Simulation summary

FeB (Cmcm), +1.2% biaxial strain in the (001) plane by HSE06 (remark: doubtful: the cells may be in different spin or electronic states, so their differences needn't come from the stated change) -> total magnetic moment per atom 1.42 μ_B/atom; vs expt.: unstrained FeB (Pnma): saturation moment per atom 0.56 μB (extrapolated to 0 K)
PbNi5 (Cmmm) by rev-vdW-DF2 -> total magnetic moment per atom 0.08 μ_B/atom
RhRuMnHf (F-43m) by r²SCAN -> total magnetic moment per atom 1.08 μ_B/atom
Yb3LuCo8 (P-4m2) by HSE06 -> total magnetic moment per atom 0.89 μ_B/atom
Cs2KCuF6 (Fm-3m) by PBEsol+SOC -> total magnetic moment per atom 0.20 μ_B/atom
Ag2EuSi2 (I4/mmm) by r²SCAN -> total magnetic moment per atom 1.36 μ_B/atom
Zn2Fe2OTe3 (C222) by GGA-PBEsol -> total magnetic moment per atom 0.00 μ_B/atom
CrZrCN (R3m) by MS1 (remark: not the ground state) -> total magnetic moment per atom 0.69 μ_B/atom
PdMn3B2 (Fmm2) by HSE06 -> total magnetic moment per atom 1.90 μ_B/atom
CoC2N2S2 (C2/m) by MVS -> total magnetic moment per atom 0.43 μ_B/atom
CuGeF6 (P-1) by sX-LDA -> total magnetic moment per atom 0.12 μ_B/atom
FeCrTa2 (P4/mmm) by r²SCAN -> total magnetic moment per atom 0.24 μ_B/atom
Mo2AlNi (Cmmm) by HSE06 -> total magnetic moment per atom 0.17 μ_B/atom
CuAlCo3W (I4/mmm) by HSE06 (remark: doubtful: it relaxed to a cell whose proportions differ from the given one's by over 8%) -> total magnetic moment per atom 0.87 μ_B/atom
NiMgO2 (Pmmm), uniaxial ε_[001] = -4.5%, ε⊥ = 0 by AM05 -> total magnetic moment per atom 0.00 μ_B/atom
CoRuHfSi (F-43m) by LDA -> total magnetic moment per atom 0.19 μ_B/atom
fct iron platinum, uniaxial strain ∥ [100]: +1% by HSE06 -> total magnetic moment per atom 1.84 μ_B/atom; vs expt.: unstrained FePt (P4/mmm): net moment 1.7 μB/atom
AlMn2Mo (Fm-3m), -1.5% (001) biaxial strain by PBEsol+SOC -> total magnetic moment per atom 0.26 μ_B/atom
full-Heusler AlCo2Mn, -0.8% (001) biaxial strain by r2SCAN-L -> total magnetic moment per atom 1.01 μ_B/atom; vs expt.: unstrained AlCo2Mn (L2_1 Heusler, Fm-3m): saturation moment per atom 1.01 μB
SRO (SrRuO3) (Imma) by r²SCAN -> total magnetic moment per atom 0.40 μ_B/atom; vs expt.: SrRuO3 (orthorhombic perovskite, Pnma): saturation moment per atom 0.28 μB
SnRhCo2Y2 (C2/m) by GGA-PBEsol -> total magnetic moment per atom 0.11 μ_B/atom
Cd6Ni3RhCo2 (Immm) by HSEsol -> total magnetic moment per atom 0.34 μ_B/atom
KGdO2 (R-3m) by HSE06 -> total magnetic moment per atom 1.75 μ_B/atom
RhNi3 (I4/mmm) by PBEsol+SOC -> total magnetic moment per atom 0.67 μ_B/atom